Computed values

Task: estimate the r2SCAN+U result for NbMnLiO<sub>4</sub> [#74].
Answer: cell volume per atom 11.5 Å^3/atom

Q: What does HSEsol give for AgNa<sub>2</sub>P [#63]?
A: The ΔH<sub>f</sub> is -0.37 eV atom⁻¹.

Q: What does r2SCAN+U give for Li<sub>2</sub>Mn<sub>2</sub>S<sub>3</sub>O<sub>12</sub> [#82]?
A: The ΔH<sub>f</sub> is -1.90 eV atom⁻¹.

Q: What does r2SCAN give for L12 InLa<sub>3</sub> [#221] (spin-paired calculation)?
A: The cell volume per atom is 32.6 Å^3/atom.
Experimentally, InLa3 (Pm-3m) has a volume of 32.88 Å³/atom (diffraction).

Task: estimate the r2SCAN+U result for CoLi<sub>5</sub>Cl<sub>8</sub> [#71].
Answer: volumetric mass density 2.36 g/cm^3 and decomposition energy (negative if stable) 43 meV per atom

Task: estimate the r2SCAN+U+rVV10 result for rubidium tetrachloroferrate(III) [#62].
Answer: net spin moment 0.00 μB per atom

Task: estimate the r2SCAN linear response result for CoSrO<sub>2</sub>F [#47].
Answer: linear-response magnon speed 24.7 km s⁻¹

Q: What does r2SCAN give for PtIrLaSi [#63]?
A: The cell volume per atom is 19.4 Å^3/atom.

Task: estimate the r2SCAN result for BeIr<sub>2</sub>Ca<sub>2</sub> [#15].
Answer: maximum on-site magnetic moment 0.19 μ_B, saturation magnetization 0.05 T, magnitude of the spin polarization at the Fermi level 8 % and FM stabilisation energy against the most favourable competing order 1 meV per magnetic atom

Task: estimate the r2SCAN+rVV10 result for MgSr<sub>2</sub>S<sub>3</sub> [#164].
Answer: volumetric mass density 3.45 g/cm^3, decomposition energy (negative if stable) 69 meV per atom and atomisation energy per atom 4.65 eV atom⁻¹

Task: estimate the r2SCAN result for YMnNi4 [Cmmm].
Answer: ΔH<sub>f</sub> -0.32 eV atom⁻¹

Task: estimate the r2SCAN+rVV10 result for Mn2FeSbO6 [R3].
Answer: volumetric mass density 5.73 g/cm^3, decomposition energy (negative if stable) 22 meV per atom and atomisation energy per atom 5.01 eV atom⁻¹
When Mn2FeSbO6 (ilmenite type, R-3) is measured, the density is 5.63 g/cm³.

Task: estimate the r2SCAN result for tungsten trifluoride [#167].
Answer: maximum on-site magnetic moment 1.42 μ_B, saturation magnetization 0.00 T and FM stabilisation energy against the most favourable competing order -61.4 meV per magnetic atom

Q: What does r2SCAN+rVV10 give for HfSnCl6 [P-31c]?
A: The volumetric mass density is 3.91 g/cm^3, the decomposition energy (negative if stable) is 17 meV per atom and the atomisation energy per atom is 4.05 eV atom⁻¹.

Q: What does r2SCAN give for Hf<sub>2</sub>LaRbO<sub>6</sub> [#125]?
A: The cell volume per atom is 13.9 Å^3/atom.

Q: What does r2SCAN give for monoclinic double perovskite FeCoLa<sub>2</sub>O<sub>6</sub>?
A: The maximum on-site magnetic moment is 3.75 μ_B and the saturation magnetization is 0.00 T.

Task: estimate the r2SCAN+rVV10 result for Ag<sub>3</sub>CsTe<sub>2</sub> [#2] (spin-paired calculation).
Answer: calculated band gap 0.73 eV

Task: estimate the r2SCAN result for NbMg<sub>2</sub>LuN<sub>4</sub> [#15].
Answer: ΔH<sub>f</sub> -1.39 eV atom⁻¹

Task: estimate the PBE result for Ir<sub>7</sub>Os<sub>4</sub>Ta<sub>5</sub> [#111].
Answer: cell volume per atom 15.4 Å^3/atom

Task: estimate the r2SCAN result for Fe<sub>3</sub>CaO<sub>6</sub> [#12].
Answer: ΔH<sub>f</sub> -1.87 eV atom⁻¹

Task: estimate the r2SCAN+rVV10 result for Cs2In3Br9 [P-3m1].
Answer: ΔH<sub>f</sub> -1.29 eV atom⁻¹

Task: estimate the HSE06 result for Zn<sub>3</sub>YCsTe<sub>5</sub> [#160].
Answer: calculated band gap 1.80 eV

Task: estimate the r2SCAN+rVV10 result for InTlO<sub>2</sub> [#166].
Answer: ΔH<sub>f</sub> -1.40 eV atom⁻¹

Q: What does r2SCAN give for Ti<sub>2</sub>BaAs<sub>2</sub>O [#123]?
A: The calculated band gap is 0.00 eV.